First-principles data

vdW-DF3-opt2 run on A15 SnNb3 finished: longitudinal velocity of sound = 4.93 km/s, transverse sound velocity v_t = 1.94 km/s, Debye characteristic temperature = 247 K [experiment: Debye temperature = 228 K (calorimetric, low-temperature limit)]
HSE06+D3 run on SnVFe2 (Fm-3m) (remark: in its own antiferromagnetic order) finished: magnetization M = 0.00 μB per atom
vdW-DF3-opt2 run on rocksalt EuTe finished: longitudinal velocity of sound = 3.24 km/s, transverse sound velocity v_t = 1.93 km/s, Debye characteristic temperature = 190 K [experiment: Debye temperature = 140 K (calorimetric, specific heat)]
PET-OMat (a learned potential that was trained on PBE), at its own relaxed structure and not DFT's run on B11 AuTi (P4/nmm) finished: V/N = 17.1 Å³/atom [experiment: AuTi (Pm-3m): volume = 17.23 Å³/atom (diffraction)]